First-principles data

Experiment gives BaTiS3 (P63/mmc) a bulk modulus of 55.4 GPa (powder, synchrotron XRD in a diamond anvil cell). With GGA-PBE, we obtain for rhombohedral BaTiS3 [R3m] a bulk modulus of 55 GPa.
Calculations on YSc2In2N5 [Imm2] (+0.8% biaxial strain in the (001) plane) with GGA-PBE yield a calculated smallest direct gap of 1.390 eV.
Experiment gives CrTaO4 (alloy, P42/mnm) a bulk modulus of 181 GPa. Calculations on orthorhombic CrTaO4 [Cmmm] with PET-OMat-S (machine-learned potential) yield a bulk modulus of 204 GPa.
Calculations on trigonal Sn2Mo2Se3Te5 [P3m1] with MS2 (remark: doubtful: it includes the strain energy of another functional's geometry) yield a ΔHf of -0.17 eV/atom.
With GGA-PBE, we obtain for Mo6PbSe4S4 [P-1] (+1% biaxial strain in the (001) plane) a largest Pb–ligand distance in the first coordination shell of 3.341 Å and a lattice strain Δd/d0 of the (001) planes of -0.699 %.
With rev-vdW-DF2, we obtain for tetragonal CdZnO2 [P4/mmm] a DOS within ~0.2 eV of EF of 0.081 states/eV per atom.
In the lab, MnGa2O4 (Fd-3m) shows an ordered moment of 3.6 μB (cubic, for Mn, 4.2 K). Calculations on normal spinel MnGa2O4 with GGA-PBEsol yield a maximum spin magnetic moment on a single atom of 4.358 Bohr magnetons.
With BLYP, we obtain for trigonal Mg2ZnO3 [P-3m1] (remark: doubtful) a direction-averaged hole mass mh (harmonic mean) of 1.764 m_0.
Calculations on rhombohedral Mg6ZnO7 [R-3m] ((10-10) plane strained biaxially by -2.25%) with GGA-PBEsol yield an a-axis lattice constant of 2.995 Å, a unit-cell edge length c of 49.96 Å, a theoretical density of 4.222 g/cm³, an average nearest-neighbor distance of 2.068 Å, a d_min(Mg–first shell) of 2.058 Å and a largest Mg–ligand distance in the first coordination shell of 2.118 Å.
With SCAN, we obtain for monoclinic Sc3InN4 [P21/m] a direction-averaged hole mass mh (harmonic mean) of 0.550 m_0.
When BaFe2As2 (I4/mmm) is measured, the ordered moment is 0.87 μB (for Fe). Calculations on tetragonal BaFe2As2 with optB88-vdW yield a DOS within ~0.2 eV of EF of 0.907 states/eV per atom and a maximum spin magnetic moment on a single atom of 1.918 Bohr magnetons.
Calculations on C14 Laves phase NbFe2 [P63/mmc] (-3% biaxial strain in the (0001) plane) with MEAM (force field) yield an average volume per atom of 13.3 Å³ per atom.
Calculations on NiCo2S4 [Fd-3m] (-2.4% biaxial strain in the (110) plane) with GGA-PBEsol yield a theoretical density of 5.350 g/cm³, an average nearest-neighbor distance of 2.138 Å, a d_min(S–first shell) of 2.115 Å, a largest S–ligand distance in the first coordination shell of 2.218 Å and a lattice strain Δd/d0 of the (110) planes of 2.161 %.
Calculations on monoclinic In2GaAl3P6 [Cm] (+2% strain applied along the [010] axis) with PET-OMat-S (machine-learned potential) yield an E(ε) − E(0) of 2.849 meV/atom and a stress along the uniaxial loading direction (positive for tension) of 2.021 GPa.
Calculations on Pb2ZrSnSe6 [Cm] with GGA-PBE (remark: doubtful: it relaxed to a cell whose proportions differ from the given one's by over 8%) yield an average volume per atom of 35.5 Å³ per atom.
Calculations on monoclinic Cs2Cu2Cl3Br3 [Cm] (-0.8% strain applied along the [010] axis) with GGA-PBEsol yield a maximum spin magnetic moment on a single atom of 0.444 Bohr magnetons.